{"formula": "Cs2AgBiBr6", "sg": "Fm-3m, cubic", "xc": "HSE06@PBE", "calculated direct band gap [eV]": 3.218, "measured": "Cs2AgBiBr6 (Fm-3m): smallest direct gap 2.5 eV (film, optical absorption)"}
{"formula": "B7NP6", "sg": "I-4m2", "case": "+3% biaxial strain in the (001) plane, other dimensions held", "xc": "hybrid DFT (HSE06)", "calculated direct band gap [eV]": 1.420}
{"formula": "SbOCl", "sg": "P4/nmm, tetragonal", "case": "lattice parameters set to SbOBr values", "xc": "HSE06+D3", "calculated direct band gap [eV]": 4.103, "median photon energy hν for optical transitions [eV]": 6.816}
{"formula": "ScBi3Sb2Te9", "sg": "P3m1", "xc": "HSE06+D3", "calculated direct band gap [eV]": 0.656}
{"formula": "Sn3O4", "sg": "P21/c", "case": "-1.5% biaxial strain in the (100) plane", "xc": "hybrid DFT (HSE06)", "calculated direct band gap [eV]": 2.640}
{"formula": "Na2H4AlO4Cl", "sg": "P4/nmm, tetragonal", "xc": "GW (G₀W₀@r2SCAN)", "calculated direct band gap [eV]": 7.813}
{"formula": "pyrochlore Sc2Si2O7", "sg": "Fd-3m", "xc": "rSCAN", "calculated direct band gap [eV]": 4.370}
{"formula": "C4H6N2O4", "sg": "P-1", "case": "at 3 GPa", "xc": "optB86b-vdW", "calculated direct band gap [eV]": 2.969}
{"formula": "BaPbSn2O6", "sg": "P4/mmm", "xc": "revTPSS", "calculated direct band gap [eV]": 2.112}
{"formula": "Ca2CdPSb", "sg": "Cmc21, orthorhombic", "case": "uniaxial [100] strain of +1%, laterally clamped", "xc": "hybrid DFT (HSE06)", "calculated direct band gap [eV]": 1.406}
{"formula": "ordered YSc0.5Al0.5N2", "sg": "Pmmm, orthorhombic", "xc": "DFT (LDA)", "calculated direct band gap [eV]": 0.295}
{"formula": "C14H14Cl2HgN2O", "sg": "P-1, triclinic", "xc": "r2SCAN+D3(BJ)", "calculated direct band gap [eV]": 2.285}
{"formula": "Na2AuGaF6", "sg": "C2/m, monoclinic", "case": "-0.5% biaxial strain parallel to (100)", "xc": "DFT-PBEsol", "calculated direct band gap [eV]": 2.949}
{"formula": "TeI", "sg": "P-1, triclinic", "xc": "rev-vdW-DF2", "remark": "doubtful: it relaxed to a cell whose proportions differ from the given one's by over 8%", "calculated direct band gap [eV]": 0.802, "measured": "TeI (α, P-1): band gap 1.3 eV (single crystal, electrical conductivity vs temperature)"}
{"formula": "Sb4N6S", "sg": "Pnnm", "xc": "hybrid DFT (HSE06)", "calculated direct band gap [eV]": 1.770, "G_H [GPa]": 20.46, "Young's modulus (Voigt–Reuss–Hill average) [GPa]": 53.18, "VRH Poisson's ratio": 0.299, "longitudinal sound velocity v_l (polycrystalline) [km/s]": 4.129, "polycrystalline transverse sound velocity [km/s]": 2.209}
{"formula": "GaAl6Sb4As3", "sg": "R3m, rhombohedral", "case": "under biaxial strain of +3% in the (0001) plane, other dimensions fixed", "xc": "TM", "calculated direct band gap [eV]": 0.316}
{"formula": "ordered Sr0.5Ca0.5SnO3", "sg": "P4/mmm, tetragonal", "xc": "SCAN", "calculated direct band gap [eV]": 2.373}
{"formula": "Cd3Zn3SSe5", "sg": "Cm, monoclinic", "xc": "GW (G₀W₀@r2SCAN)", "calculated direct band gap [eV]": 2.054}
{"formula": "InGa5AsSb5", "sg": "P3m1, trigonal", "case": "uniaxial strain ε = +2.4% along [0001]", "xc": "hybrid DFT (HSE06)", "calculated direct band gap [eV]": 0.422}
{"formula": "α-KrF2", "sg": "I4/mmm, tetragonal", "case": "at p = 1.5 GPa", "xc": "r2SCAN+D3(BJ)", "calculated direct band gap [eV]": 3.466}
{"formula": "RbScSSe", "sg": "R3m, rhombohedral", "xc": "MS2", "calculated direct band gap [eV]": 2.639}
{"formula": "C6H6N4O2", "sg": "P-1, triclinic", "case": "under biaxial strain of +3% in the (001) plane, other dimensions fixed", "xc": "HSE06+D3", "calculated direct band gap [eV]": 4.104, "energy difference ΔE with respect to the unstrained lattice [meV/atom]": 1.351, "average in-plane stress (tensile positive) [GPa]": 1.121}
{"formula": "MgZnIn4Se8", "sg": "R3m", "xc": "hybrid DFT (HSE06)", "calculated direct band gap [eV]": 0.768}
{"formula": "Ba2CaWO6", "sg": "C2/m, monoclinic", "xc": "WC", "calculated direct band gap [eV]": 2.939, "measured": "Ba2CaWO6 (I4/m): optical gap 3.6 eV (at room temperature, from the onset of optical absorption)"}